[DFT-HSE06] Ba2BiI in No. 166: computed band gap = 1.36 eV
[r2SCAN+rVV10] AgGa2S3I in No. 8: magnetic moment per atom = 0.00 μB/atom
[DD-RSH-CAM with spin-orbit coupling] BeGa2Se4 in No. 121: offset of the lowest direct gap above the band gap calculated with DD-RSH-CAM = 0.00 eV
[DFT-r2SCAN] RhBi in No. 62: magnetic moment per atom = 0.00 μB/atom
[r2SCAN+rVV10] Ba2PI in No. 166: E_form = -1.71 eV per atom
[r2SCAN+rVV10] Ca2BiCl in R-3m: mean atomic volume = 30.2 Å3/atom
[DFT-r2SCAN] Ag2GeS3 in No. 36: computed E_g (direct) = 1.14 eV; vs observed: smallest direct gap 2.13 eV (powder, UV-vis diffuse reflectance)
[DFT-r2SCAN] CaCu2Sn2 in No. 139: mean atomic volume = 21.4 Å3/atom
[r2SCAN+rVV10] K2HfBr6 in Fm-3m: E_form = -1.81 eV per atom
[DFT-r2SCAN] LaMnSi2 in No. 63: E_form = -0.66 eV per atom
[DFT-r2SCAN] MgIn2S4 in I-42m: magnetic moment per atom = 0.00 μB/atom
[DFT-r2SCAN] Ti2Rh5Al in Pbam: magnetic moment per atom = 0.00 μB/atom